Computed values

formula  symmetry  system  functional  remark  ionization potential [eV]  measured
AgCl  -  slab cut parallel to the (001) plane, approximately 11 Å thick  r²SCAN+rVV10  -  5.62  -
monoclinic FeRbS2(001) surface  No. 15  7.2 Å thick layer  GGA-PBEsol  -  4.41  -
rhombohedral BiKS2(11-20) surface  No. 166  10.2 Å thick layer  GGA-PBEsol  -  4.37  -
triclinic Br2NbS2  No. 2  nanosheet, number of layers: 2  DFT-LDA  -  5.75  -
Pt4S5Se3  -  nanosheet  GGA-PBE  doubtful  5.94  -
Al5P3As2  R3m  (11-20) surface, 7.9 Å film  DFT-LDA  -  5.63  -
monoclinic S5TeW3  No. 8  nanosheet, number of layers: 2  DFT-LDA  doubtful  4.34  -
orthorhombic Cd2S2SeZn(100) surface  No. 44  4.1 Å thick layer  GGA-PBEsol  -  5.88  -
orthorhombic CsO(010) surface  No. 71  6.4 Å thick layer  GGA-PBEsol  -  2.37  -
rutile GeO2  P42/mnm  (100) surface, 6.6 Å film  GGA-PBEsol  -  8.47  -
rhombohedral Ag2BrI(11-20) surface  No. 160  8.9 Å thick layer  HSE06@PBE  -  6.73  -
CaCl2  -  slab cut parallel to the (001) plane, thickness of about 10 Å, with substitution of the outermost Ca by Sr  HSE06@PBE  -  7.24  -
SeZn(110) surface  -  7.9 Å thick layer  DFT-LDA  -  5.82  ionisation energy 6.82 eV ((110) face)
trigonal AlGaN2(11-20) surface  No. 156  9.4 Å thick layer  PBE+D3(BJ)  -  5.82  -
NaBeAs  P63/mmc  (11-20) surface, 3.8 Å film  HSEsol  -  4.71  -
Ge4H  -  nanosheet, Br substituted for the outermost H atoms  MS2  -  5.67  -
alpha-cristobalite O2Si(001) surface  No. 92  8.8 Å thick layer  GGA-PBEsol  -  8.08  O2Si (amorphous): ionisation energy 9.4 eV
Mg4Sb2O  I4/mmm  (001) surface, 14.4 Å film  HSEsol  -  4.61  -
orthorhombic In5P3Sb2(100) surface  No. 44  8.6 Å thick layer  r²SCAN  -  5.16  -
tetragonal PbSeSnTe(100) surface  No. 129  6.6 Å thick layer  LAK  -  4.24  -
InGaAlAs3  Imm2  (010) surface, 8.2 Å film  r²SCAN  -  5.27  -
In2SSe2  -  nanosheet  GGA-PBEsol  doubtful  6.22  -
LaCuOS  P4/nmm  (100) surface, 6.0 Å film  RPBE  -  3.52  -
rhombohedral KS2Y(11-20) surface  No. 166  6.1 Å thick layer  AM05  -  3.91  -